DFT results

LaFeNi4 (#187), point defect Co_Ni (6-fold site), x_Co = 8.33% by GGA-PBEsol → a 4.950 Å, c 3.926 Å, average bond length at the dopant site (6 nearest neighbors) 2.429 Å, lattice volume change on a per-atom basis -0.018 %
ordered TaAs0.5P0.5 (#44), point defect Se_P, x_Se = 11.1% by GGA-PBE → a 3.387 Å, unit-cell parameter b 3.429 Å, c 11.61 Å, average bond length at the dopant site (6 nearest neighbors) 2.618 Å, lattice volume change on a per-atom basis 0.584 %
Bi3Se4 (R-3m), P substituting for Se (6-fold site), 25% P by PBE+D3(BJ) → a 4.119 Å, c 38.63 Å, average bond length at the dopant site (6 nearest neighbors) 2.915 Å, lattice volume change on a per-atom basis -4.590 %
K4ZnAs2 (#166) by GGA-PBEsol → a 5.662 Å, c 26.62 Å, crystallographic density Dx 2.505 g cm⁻³, mean nearest-neighbour (NN) spacing 2.886 Å, separation of the closest pair of atoms 2.290 Å [observed: a = 5.753, c = 26.866 Å (293 K, diffraction)]
MgPbSSe (#160) by GGA-PBEsol → a 3.983 Å, c 19.98 Å
CsCl-type LiHg (#221) by r2SCAN meta-GGA → a 3.294 Å [observed: a = 3.294 Å (CsCl type (B2))]
AgCu5Sn2 (Pmm2) by GGA-PBE → a 4.377 Å, unit-cell parameter b 5.844 Å, c 4.850 Å
ordered InP0.5As0.5 (#156), point defect S_As (site 2 of 3), site fraction 1/9 by DFT-LDA → a 4.200 Å, c 20.54 Å, average bond length at the dopant site (4 nearest neighbors) 2.608 Å, lattice volume change on a per-atom basis 0.171 %
ordered Hf0.25Zr0.75C (#65), at a (110) biaxial strain of -2.4% by GGA-PBEsol → a 6.423 Å, unit-cell parameter b 6.674 Å, c 4.542 Å
Sc2InN3 (#139) by GGA-PBE → a 3.236 Å, c 13.84 Å
TiSSe (#160) by PBE+D3(BJ) → a 3.374 Å, c 17.78 Å, crystallographic density Dx 4.516 g cm⁻³, mean nearest-neighbour (NN) spacing 2.465 Å, average layer-to-layer distance 5.927 Å
SnGeSiN4 (Cc), Nb substituting for Sn, 1 in 4 by GGA-PBEsol → a 7.043 Å, unit-cell parameter b 9.906 Å, c 5.915 Å, average bond length at the dopant site (4 nearest neighbors) 1.963 Å, lattice volume change on a per-atom basis -0.815 %